- rutile-type IrO2, +3.38% [100]/[001] shear strain: DFT (r2SCAN) (remark: without LO-TO splitting) highest-frequency Γ mode without LO–TO splitting 754 cm⁻¹ [measured: unstrained IrO2 (rutile, P42/mnm): highest zone-centre phonon = 752 cm⁻¹ (Raman scattering)]
- SiGe in Fmmm: PET-OMAD-S (machine-learned potential) (remark: without LO-TO splitting) highest-frequency Γ mode without LO–TO splitting 482 cm⁻¹ [measured: Si0.5Ge0.5 (diamond-type random alloy, Fd-3m): highest zone-centre phonon = 490 cm⁻¹ (film, 300 K, Raman scattering)]